cubic dilithium sulfide was studied in PBEsol, where its volume equals 15.1 Å³ per atom. Measurements on it find a volume of 15.62 Å³/atom (diffraction). BaMgCo5P2 (space group P4/mmm) was studied in PBEsol+DMFT, where its largest lasting moment of a d shell in the paramagnet equals 1.358 μB, its largest instantaneous moment of a d shell equals 1.730 μB and its mass enhancement of the quasiparticles equals 3.457.